Computed values

Compound  Space group  Case  Functional  Result  expt.
triclinic SiO2  P1  uniaxial strain ∥ [100]: +2%  DFT-r2SCAN  V/N 17.3 Å³/atom  unstrained SiO2 (P1): volume = 14.74 Å³/atom (diffraction)
trigonal Au3CoIn2  P3m1  -  DFT-PBEsol  ΔE_f 0.13 eV/atom  -
NiCdF6  R-3  -1% uniaxial strain along [0001]  DFT-PBEsol  V/N 12.3 Å³/atom  -
orthorhombic MnFeCo2Ni4  Pmm2  -  PET-OMat-S (machine-learned potential)  Hill-averaged shear modulus G_H 86.19 GPa; Young's modulus (Voigt–Reuss–Hill average) 222.2 GPa; polycrystalline Poisson's ratio ν (Hill average) 0.289; v_L (polycrystal) 5.793 km/s; polycrystalline shear wave velocity 3.155 km/s; Debye temperature (elastic) 469.6 K  -
CsYMnCl6  P312  -  DFT-r2SCAN  maximum site-projected spin moment 4.535 Bohr magnetons  -
orthorhombic AgH2OCl  Pmma  -1% equibiaxial strain in (001)  DFT-HSE06  calculated lowest direct band-gap energy E_dir 2.949 eV; median optical transition energy 10.37 eV  -
orthorhombic SrPtH4  Immm  +2.25% shear, axes [001] and [100]  DFT-HSE06  calculated energy band gap 2.48 eV  -
tetragonal Ti2Cu2WRu3  P4mm  -  DFT-r2SCAN  ρ 10.59 g cm⁻³; average nearest-neighbor distance 2.575 angstrom; lattice parameter a 3.112 angstrom; cell parameter along the c axis 11.49 angstrom; average distance from the Cu site to its first coordination shell 2.696 angstrom  -